Computed values

A sheet of rhombohedral Bi2Se3 [R-3m] (3 layers) was studied in r2SCAN+rVV10, where its EA equals 5.1 eV.

Within r2SCAN+D3(BJ), CdZn3O4 [Amm2] is found to have a V/N of 13 Å³/atom.

Within DFT (PBE), P substituting for S in a sheet of MoS2 (7.14% P) (remark: doubtful: the moment doesn't fit the electron count, so bands are partly filled on this k-mesh) is found to have a total spin magnetic moment of the cell of 0.775 μ_B and a maximum site-projected spin moment of 0.089 μ_B.

Within PBE+D3(BJ), the Al$_{2}$InN$_{3}$(10$\bar{1}$0) surface [#164] (10.5 Å film) is found to have a work function of 4.5 eV.

Within DFT (r2SCAN), a 2D form of BP (boron phosphide) [#194] (5 layers) is found to have a calculated lowest direct band-gap energy E$_{dir}$ of 0.167 eV. In the lab, BP (F-43m) shows a smallest direct gap of 4.25 eV (film, photo- and electroreflectance).

Within rev-vdW-DF2, ordered PdSe$_{1.5}$S$_{0.5}$ [#4] (remark: doubtful) is found to have an average DOS within approximately ±0.4 eV of the Fermi level of 0.285 states/eV per atom.

Within HSE06@PBE, a sheet of 1T-SnSe2 [P-3m1] (4 layers) is found to have an ionization energy of 6.3 eV.

Within DFT (PBEsol), the point defect As$_{O}$ (site 1 of 3) in Ruddlesden–Popper Ba$_{3}$Zr$_{2}$O$_{7}$ (1 in 14) is found to have a c-axis lattice parameter of 21.77 angstrom, an average nearest-neighbor distance at the 2-coordinate dopant site of 2.561 angstrom and a relative change in volume per atom of 7.903 %.